r2SCAN, averaged at 300 K predicts that 2H-copper scandium oxide (space group P6_3/mmc, #194) has a direction-averaged hole mass of 3.23 m0.
r2SCAN+rVV10, averaged at 300 K gives zinc-blende InP (space group F-43m) a direction-averaged hole mass of 0.47 m0. When InP (F-43m) is measured, the hole mass is 0.6 m_e (298 K, density-of-states).
r2SCAN+D4, averaged at 300 K predicts that trigonal PoS2 (space group P-3m1, #164) has a direction-averaged hole mass of 0.66 m0.
r2SCAN+rVV10, averaged at 300 K predicts that rhombohedral TlLaSe2 (space group R-3m, #166) has a direction-averaged hole mass of 0.37 m0.
r2SCAN+D4, averaged at 300 K predicts that rhombohedral BiCl3 (bismuth trichloride) (space group R32, #155) has a direction-averaged hole mass of 0.72 m0.
a calculation of effective masses (r2SCAN on HSE06's structure, without spin-orbit coupling) gives rhombohedral MgCN2 (magnesium carbodiimide) (space group R-3m, #166) a direction-averaged hole mass of 1.59 m0, a m*_DOS,e of 2.23 m0, a minimum directional electron effective mass of 0.76 m0, a largest principal value of the conduction-band effective mass tensor of 1.08 m0, an energy of the next band above the CBM at the same k-point, relative to the CBM of 3.38 eV and a DOS effective mass m_d* for holes of 3.29 m0.
r2SCAN+rVV10, averaged at 300 K gives CaHfS3 (space group Cmcm) a direction-averaged hole mass of 0.52 m0.
r2SCAN+rVV10, averaged at 300 K gives tetragonal AgZn2GaTe4 (space group I-4, #82) a direction-averaged hole mass of 0.47 m0.
r2SCAN+rVV10, averaged at 300 K gives monoclinic TlAg3Se2 (space group C2/m, #12) a direction-averaged hole mass of 0.77 m0.
r2SCAN, averaged at 300 K gives α-NaFeO2-type SrHfN2 a direction-averaged hole mass of 0.53 m0.
a calculation of effective masses (r2SCAN on HSE06's structure, without spin-orbit coupling) gives trigonal MgZn2As2 (space group P-3m1, #164) a direction-averaged hole mass of 0.80 m0, a m*_DOS,e of 0.69 m0, a minimum directional electron effective mass of 0.18 m0, a largest principal value of the conduction-band effective mass tensor of 0.20 m0, an energy of the next band above the CBM at the same k-point, relative to the CBM of 1.46 eV and a DOS effective mass m_d* for holes of 1.72 m0.
a calculation of effective masses (r2SCAN on HSE06+D3's structure, without spin-orbit coupling) predicts that 4H-tin(IV) selenide (space group P6_3mc, #186) has a direction-averaged hole mass of 0.90 m0, a minimum eigenvalue of the hole effective-mass tensor of 0.41 m0, a hole effective mass in the heaviest direction of 2.20 m0, a DOS effective mass m_d* for holes of 3.48 m0, a splitting between the top two valence bands at the VBM of 0.44 eV and a minimum splitting between the top two valence bands near the VBM of 0.06 eV.
r2SCAN, averaged at 300 K predicts that LuCrSeS (space group Cm) has a direction-averaged hole mass of 1.65 m0.
a calculation of effective masses (r2SCAN on HSE06+D3's structure, without spin-orbit coupling) predicts that orthorhombic BiSCl (bismuth sulfide chloride) (space group Pmmn, #59) has a direction-averaged hole mass of 0.89 m0, a m*_DOS,e of 1.16 m0, a minimum directional electron effective mass of 0.28 m0, a largest principal value of the conduction-band effective mass tensor of 0.78 m0, an energy of the next band above the CBM at the same k-point, relative to the CBM of 1.50 eV and a DOS effective mass m_d* for holes of 1.48 m0.
r2SCAN+rVV10, averaged at 300 K gives tetragonal BaPb3S4 (space group I4/mmm, #139) a direction-averaged hole mass of 0.20 m0.
a calculation of effective masses (r2SCAN on HSE06's structure, without spin-orbit coupling) gives tetragonal Ca3BN3 (space group P4/mmm, #123) a direction-averaged hole mass of 0.82 m0, a m*_DOS,e of 0.42 m0, a minimum directional electron effective mass of 0.32 m0, a largest principal value of the conduction-band effective mass tensor of 0.50 m0, an energy of the next band above the CBM at the same k-point, relative to the CBM of 0.84 eV and a DOS effective mass m_d* for holes of 2.92 m0.
r2SCAN, averaged at 300 K gives orthorhombic beryllium silicon nitride (space group Pna2_1, #33) a direction-averaged hole mass of 1.64 m0.
r2SCAN+rVV10, averaged at 300 K gives chalcopyrite ZGP a direction-averaged hole mass of 0.39 m0. As measured, it has a hole mass of 0.5 m_e (chalcopyrite).
a calculation of effective masses (r2SCAN on HSE06's structure, without spin-orbit coupling) gives orthorhombic Mg2AsN3 (space group Cmc2_1, #36) a direction-averaged hole mass of 1.43 m0, a m*_DOS,e of 0.30 m0, a minimum directional electron effective mass of 0.27 m0, a largest principal value of the conduction-band effective mass tensor of 0.33 m0, an energy of the next band above the CBM at the same k-point, relative to the CBM of 1.75 eV and a DOS effective mass m_d* for holes of 2.97 m0.
r2SCAN+D4, averaged at 300 K predicts that monoclinic CdSb2S3Br2 (space group C2/m, #12) has a direction-averaged hole mass of 2.34 m0.
r2SCAN, averaged at 300 K predicts that Dion–Jacobson CsBa2Ta3O10 has a direction-averaged hole mass of 1.98 m0.
r2SCAN, without spin-orbit coupling, averaged at 300 K predicts that InI (space group Cmcm) has a direction-averaged hole mass of 0.29 m0.
a calculation of effective masses (r2SCAN on HSE06+D3's structure, without spin-orbit coupling) gives orthorhombic KBaBi (space group Pnma, #62) a direction-averaged hole mass of 0.41 m0, a m*_DOS,e of 0.47 m0, a minimum directional electron effective mass of 0.20 m0, a largest principal value of the conduction-band effective mass tensor of 1.11 m0, an energy of the next band above the CBM at the same k-point, relative to the CBM of 0.07 eV and a DOS effective mass m_d* for holes of 0.63 m0.
r2SCAN+rVV10, averaged at 300 K gives tetragonal Tl5Se2I (space group I4/mcm, #140) a direction-averaged hole mass of 0.36 m0.
r2SCAN, averaged at 300 K predicts that Zn3BeTe4 (space group I-42m) has a direction-averaged hole mass of 0.501 m0.
r2SCAN+rVV10, averaged at 300 K gives trigonal Mn2I3Br (space group P3m1, #156) a direction-averaged hole mass of 1.63 m0.
r2SCAN+rVV10, averaged at 300 K gives orthorhombic GaTeI (space group Pnnm, #58) a direction-averaged hole mass of 0.89 m0.
a calculation of effective masses (r2SCAN on HSE06's structure, without spin-orbit coupling) gives rhombohedral Li2Mg4O5 (space group R-3m, #166) a direction-averaged hole mass of 2.76 m0, a m*_DOS,e of 0.43 m0, a minimum directional electron effective mass of 0.43 m0, a largest principal value of the conduction-band effective mass tensor of 0.44 m0, an energy of the next band above the CBM at the same k-point, relative to the CBM of 1.54 eV and a DOS effective mass m_d* for holes of 5.28 m0.
r2SCAN, averaged at 300 K gives cinnabar (HgS) (space group P3221) a direction-averaged hole mass of 2.00 m0.
a calculation of effective masses (r2SCAN on HSE06's structure, without spin-orbit coupling) gives rhombohedral YInO3 (yttrium indate) (space group R-3, #148) a direction-averaged hole mass of 2.42 m0, a m*_DOS,e of 0.40 m0, a minimum directional electron effective mass of 0.40 m0, a largest principal value of the conduction-band effective mass tensor of 0.41 m0, an energy of the next band above the CBM at the same k-point, relative to the CBM of 2.45 eV and a DOS effective mass m_d* for holes of 12.66 m0.
r2SCAN+rVV10, averaged at 300 K predicts that tetragonal K2FeGaTe4 (space group I-42m, #121) has a direction-averaged hole mass of 2.08 m0.
r2SCAN, averaged at 300 K predicts that 2H-MoSe2 (space group P63/mmc) has a direction-averaged hole mass of 1.05 m0. Measurements on MoSe2 (P63/mmc) find a hole mass of 0.6 m_e (monolayer, 80 K, micro-ARPES).